DFT (r2SCAN) run on TiAgAl2 [P4mm] finished: Debye characteristic temperature from elastic data = 354.0 K
DFT (r2SCAN) run on TiSi4TaC6 [P3m1], +1.2% biaxial strain in the (10-10) plane finished: strain energy per atom = 4.683 meV atom⁻¹, average in-plane normal stress (+ tensile, − compressive) = 5.387 GPa
PET-OMat-S (machine-learned potential) run on stannite Cu2HgSiTe4 [I-42m] finished: lowest optical phonon frequency at Γ (imaginary shown as negative) = 32.44 1/cm
MS-B86bl run on CsMgCuSe2 [No. 67] (remark: doubtful) finished: directionally averaged hole effective mass (harmonic mean) = 1.259 m₀
DFT (r2SCAN) run on CdSnGeZnO4 [No. 6], applied [010]–[001] shear of +4.5% finished: static εr = 16.7
DFT (r2SCAN) run on Si [No. 206], ε_[111] = +1.2%, uniaxial (remark: without LO-TO splitting) finished: ω_max(Γ) = 452 1/cm; vs observed: unstrained Si (Fd-3m): highest zone-centre phonon 521 cm⁻¹ (at room temperature, by Raman spectroscopy)
hybrid DFT (HSE06) run on SrMgZn2Ga2 [P-3m1] finished: calculated Eg = 0.00 eV
hybrid DFT (HSE06) run on Ba4SrAu2S7O [Cm], -1.5% biaxial strain in the (100) plane (remark: without LO-TO splitting) finished: ω_max(Γ) = 488 1/cm
BLYP run on ScAlN2 [No. 59], ε_[100] = -1.5%, uniaxial finished: volume per atom = 10.2 Å³/atom
DFT (LDA) run on CaMgSn2O6 [No. 146] (remark: doubtful: it includes the strain energy of another functional's geometry) finished: energy relative to the composition-weighted average of CaSnO3 and MgSnO3 in their R-3 forms = 12.57 meV atom⁻¹
DFT (r2SCAN) run on Mg3Hf2TiIr3Ga3 [No. 44] finished: formation energy = -0.62 eV/atom
hybrid DFT (HSE06) run on InGaBP3 [No. 186] finished: volume per atom = 19.0 Å³/atom
DFT (r2SCAN) run on CaCuSb [P4/nmm] finished: volume per atom = 22.9 Å³/atom; vs observed: CaCuSb (P63/mmc): volume 23.29 Å³/atom (diffraction)
r2SCAN+rVV10 run on PdIn [Pm-3m] finished: DOS within ~0.2 eV of EF = 0.309 states/eV per atom, average vF = 11.14 10⁵ m/s
PBEsol+DMFT run on MgPtNiZn [No. 119] finished: maximum long-time d-shell magnetic moment in the paramagnetic phase = 0.044 μB, maximum equal-time d-shell moment = 0.902 μB, quasiparticle mass enhancement = 1.192
DFT-PBEsol run on V4WRu [No. 65] finished: volume per atom = 13.3 Å³/atom
DFT (r2SCAN) run on Sr2CaF6 [No. 71] finished: highest Γ-point phonon frequency of the simulation cell = 351.4 1/cm
DFT (r2SCAN) run on BaAgSeF [No. 129], ε_[100] = +1%, uniaxial finished: lowest optical phonon frequency at Γ (imaginary shown as negative) = 47.80 1/cm
TASK run on M-type LuTaO4 [C2/c] finished: calculated Eg = 5.10 eV
DFT (r2SCAN) run on In5B2AsSb6 [No. 160] finished: formation energy = 0.11 eV/atom
hybrid DFT (HSE06) run on TiZnGe [No. 187] (remark: doubtful: it relaxed to a cell whose proportions differ from the given one's by over 8%) finished: lowest optical phonon frequency at Γ (imaginary shown as negative) = 71.30 1/cm
DFT (r2SCAN) run on RbCs2TeH [No. 123] finished: volume per atom = 39.5 Å³/atom
DFT (r2SCAN) run on TiPSe [No. 71] finished: lowest optical phonon frequency at Γ (imaginary shown as negative) = 134.8 1/cm
PET-OMAD-S (machine-learned potential) run on CsGaSe2 [No. 5] (remark: without LO-TO splitting) finished: ω_max(Γ) = 284 1/cm